HSE06 hybrid DFT gives Li3TaSSe3 (R3m) a calculated largest energy gap near the Fermi level of 3.654 eV and a calculated HOMO-LUMO gap of 3.654 eV. DFT-LDA predicts that the point defect v_Te^{×} (next to 1 Cd and 3 Zn) in Cd3Zn3S4Te2 (Cm) (36-atom simulation cell) has a calculated largest energy gap near the Fermi level of 0.627 eV and a calculated HOMO-LUMO gap of 0.627 eV. DFT (PBEsol) predicts that the point defect Cl_S (3-fold site) in Mo3S4 (R-3) (1-in-16 replacement) has a calculated largest energy gap near the Fermi level of 0.325 eV and a calculated HOMO-LUMO gap of 0.000 eV. As measured, undoped Mo3S4 (Mo6PbS8 type, R-3) has a band gap of 0 eV (a metal, no gap). DD-r2SCANH predicts that the point defect H_i^{×} in r-boron nitride (64-atom simulation cell) has a calculated largest energy gap near the Fermi level of 4.353 eV, a calculated HOMO-LUMO gap of 1.532 eV, a cell spin magnetic moment of 1 μ_B and a maximum atom-resolved spin moment of 0.085 μ_B. In the lab, undoped BN (3-layer polytype, R3m) shows an optical gap of 5.95 eV (8 K, micro-photoluminescence). M08-SO gives the point defect Sb_Se^{×} in Sb2SeTe2 (Pnma) (40-atom simulation cell) (remark: doubtful) a calculated largest energy gap near the Fermi level of 2.487 eV, a calculated HOMO-LUMO gap of 2.487 eV and a cell spin magnetic moment of 1 μ_B. In experiments on undoped Sb2SeTe2 (alloy, R-3m), the band gap is 0.24 eV (300 K, infrared transmission). HSE06 hybrid DFT gives a neutral Se vacancy in NiAs-type MgSe (P63/mmc) (36-atom cell) a calculated largest energy gap near the Fermi level of 1.583 eV and a calculated HOMO-LUMO gap of 1.583 eV. In experiments on undoped MgSe (zinc blende, F-43m), the band gap is 4.05 eV (300 K). r2SCAN meta-GGA gives hexagonal lanthanum bromide (P63/m) a calculated largest energy gap near the Fermi level of 3.620 eV and a calculated HOMO-LUMO gap of 3.620 eV. In experiments on LaBr3 (P63/m), the band gap is 5.9 eV. HSE03 gives Rh substituting for Al (4-fold site) in rhombohedral Al4C3 (R-3m) (1 in 28) a calculated largest energy gap near the Fermi level of 1.283 eV and a calculated HOMO-LUMO gap of 1.283 eV. Measurements on undoped Al4C3 (R-3m) find a band gap of 3.0 eV (approximate value).